We ran PBE on RhRu<sub>5</sub> [P-3m1, #164] (under biaxial strain of +2.4% in the (0001) plane) and found that its density of states within about 0.4 eV of the Fermi level is 0.980 states/eV per atom, its energy relative to the unstrained cell is 27.41 meV/atom and its mean in-plane stress, positive in tension is 12.84 GPa.

We ran PBE on Al<sub>3</sub>Cu [R-3m, #166] (+1.5% (11-20) biaxial strain, out-of-plane dimension fixed) and found that its density of states within about 0.2 eV of the Fermi level is 0.360 states/eV per atom and its energy relative to the unstrained cell is 3.542 meV/atom.

We ran PET-OMAD-S (machine-learned potential) on NaTl-type CdLi [Fd-3m, #227] and found that its energy of formation is -0.3 eV per atom.

We ran PBE on CuRh [Pmma, #51] and found that its bulk modulus is 180 GPa.

When Ni<sub>2</sub>Cs<sub>2</sub>Cl<sub>3</sub>I<sub>3</sub> [Cm, #8] (under uniaxial strain of +1% in the [001] direction) is calculated with PBE, the longest distance from I to its first shell of neighbours is 2.774 Å and the mean transverse strain is -0.256 %.

We ran PBE on cubic Ba2BiTaO6 [Fm-3m] (+1.5% uniaxial strain along [001]) and found that its density is 7.671 g/cm³, its mean distance to the nearest neighbour is 2.249 Å, its shortest distance from Bi to its first shell of neighbours is 2.326 Å, its longest distance from Bi to its first shell of neighbours is 2.380 Å and its mean transverse strain is -0.302 %.

We ran PBE on InAgCoSb [Pmn2<sub>1</sub>, #31] (constrained to the CoAgAlSb lattice) and found that its density of states within about 0.2 eV of the Fermi level is 0.532 states/eV per atom.

When KYCd2Cl8 [Cm] is calculated with PBE, the mean electron mass is 0.54 electron masses.

We ran MACE-MPA-0 (machine-learned potential) on W<sub>3</sub>TaC<sub>2</sub>N<sub>2</sub> [Pmm2, #25] (remark: without LO-TO splitting) and found that its top optical phonon is 488 cm⁻¹.

When delta-tungsten mononitride (constrained to the WC lattice) is calculated with PBEsol, the density of states within about 0.2 eV of the Fermi level is 0.499 states/eV per atom and the mean Fermi velocity is 7.060 10⁵ m/s.

We ran GW (G0W0 from LDA) on NaCl-type barium selenide (at a pressure of 1 GPa) and found that its theoretical smallest direct gap is 3.010 eV. Experimentally, BaSe (NaCl structure, Fm-3m) at ambient pressure has a smallest direct gap of 3.66 eV (2 K, at X).

When corundum-type lutetium sulfide is calculated with PBEsol, the theoretical band gap is 2.3 eV. In experiments on it, the band gap is 3.2 eV.

When Cd<sub>7</sub>MgO<sub>8</sub> [P3m1, #156] is calculated with PBE, the density is 5.905 g/cm³, the mean distance to the nearest neighbour is 2.181 Å, the lattice constant a is 3.621 Å, the lattice constant c is 23.26 Å and the mean distance from the Cd site to its 4 nearest neighbours is 2.222 Å.

We ran PBEsol on ZnCdSSe [P3m1, #156] and found that its energy of formation is -0.6 eV per atom.

We ran SCAN on In3AlGa2As6 [P31m] and found that its volume is 25 Å³ per atom.

When Be2Ge [Fm-3m] (+2.25% biaxial strain in the (110) plane, other dimensions held) is calculated with PBEsol, the density of states within about 0.2 eV of the Fermi level is 0.098 states/eV per atom, the energy relative to the unstrained cell is 9.004 meV/atom and the mean in-plane stress, positive in tension is 4.992 GPa.

We ran PBEsol on Ni<sub>4</sub>ZrCe [F-43m, #216] (under uniaxial strain of +2% in the [111] direction) and found that its lattice constant a is 6.998 Å, its density is 9.037 g/cm³, its mean distance to the nearest neighbour is 2.596 Å, its shortest distance from Ce to its first shell of neighbours is 2.880 Å, its longest distance from Ce to its first shell of neighbours is 3.057 Å and its mean transverse strain is -0.575 %.

When Pd<sub>3</sub>Co<sub>11</sub> [P3m1, #156] (under biaxial strain of -2.4% in the (0001) plane) is calculated with PBEsol, the volume is 11 Å³ per atom.

When WMo5 [P2/m] (-1% uniaxial strain along [100]) is calculated with PET-OMat-S (machine-learned potential), the energy relative to the unstrained cell is 1.334 meV/atom and the uniaxial stress, positive in tension is -2.775 GPa.

When Ni<sub>6</sub>PtMn [P4/mmm, #123] (under uniaxial strain of +1% in the [110] direction) is calculated with PBEsol, the lattice constant a is 3.572 Å, the lattice constant c is 7.073 Å, the density is 11.08 g/cm³, the mean distance to the nearest neighbour is 2.485 Å, the shortest distance from Ni to its first shell of neighbours is 2.476 Å and the longest distance from Ni to its first shell of neighbours is 2.552 Å.

When cinnabar-type cadmium telluride [P3<sub>1</sub>21, #152] (under biaxial strain of +0.75% in the (0001) plane) is calculated with PBE+D3(BJ), the volume is 31 Å³ per atom. In the lab, unstrained CdTe (F-43m) shows a volume of 34.01 Å³/atom (diffraction).

We ran PBE+D3(BJ) on Mo<sub>3</sub>NbS<sub>8</sub> [Imm2, #44] (under uniaxial strain of -2.4% in the [100] direction) and found that its energy relative to the unstrained cell is 7.211 meV/atom and its uniaxial stress, positive in tension is -5.390 GPa.

When In<sub>5</sub>NP<sub>3</sub>As [P1, #1] (atomic ordering with P1 symmetry) is calculated with GFN1-xTB (tight binding), the shear modulus (Hill average) is 22.89 GPa, the Young's modulus (Hill average) is 61.21 GPa, the highest zone-centre vibration of the computed cell is 411.7 cm⁻¹ and the energy relative to the Cm order is -5.292 meV/atom.

When Ge<sub>3</sub>Si [C2/m, #12] (under uniaxial strain of +2% in the [001] direction) is calculated with GFN1-xTB (tight binding) (remark: without LO-TO splitting), the top optical phonon is 413 cm⁻¹.